| crystal | symmetry | theory | atomic volume [Å³ per atom] | lab value |
|---|---|---|---|---|
| PtS₂ (platinum disulfide) | No. 164 | PBE+D3(BJ) | 17.3 | volume 18.26 Å³/atom (diffraction) |